formula; space group; system; expt.; method; theoretical band-gap energy [eV]
SnGe (100) surface; P2_1; hydrogen-terminated film, 12.6 Å thick; -; HSE06; 1.1
IrRhZn4Si2 (11-20) surface; P-6m2; film thickness 6.0 Å; -; HISS; 0.0
Ga8Te3Se5; Cm; sheet, 1 layer; -; LDA; 1.4
TiV2Cr; P4/mmm; (110) surface, 4.1 Å film; -; HSE06; 0.0
Pt2Ni5Al7; P2/m; -; -; r2SCAN; 0.0
GeO2 (germanium dioxide); -; (001)-oriented film, around 10 Å in thickness; -; HSE06; 3.8
La2Si2O7 (lanthanum disilicate); C2/m; (110) surface, film thickness 17.0 Å; -; HISS; 6.1
Y2Sc5N7 (001) surface; C2/m; film thickness 14.3 Å; -; HISS+SOC; 1.8
ScTi3 (001) surface; Pmmn; film thickness 5.2 Å; -; LDA; 0.0
YRe4Si2; P42/mnm; (001) surface, 10.3 Å film; -; HSE12s; 0.0
NbNi2Al; P63/mmc; (11-20) surface, 10.0 Å film; bulk NbNi2Al (Fm-3m): band gap = 0 eV (a metal, no gap); HSE06; 0.0
Pt3Cu; P4/mmm; (110) surface, 3.9 Å film; -; HSE06; 0.0
RaTe; Fm-3m; (110) surface, 12.6 Å film; -; HSE06; 2.0
Rb2HgO2; I4/mmm; -; -; HSE06; 3.6
La8PtAu2; -; (110)-oriented film, about 10 Å thick, orientation given in the ordered crystal's axes, with lutetium in place of the outermost lanthanum; -; r2SCAN; 0.0
Cu5Al4; I4/mmm; -; -; r2SCAN+rVV10; 0.0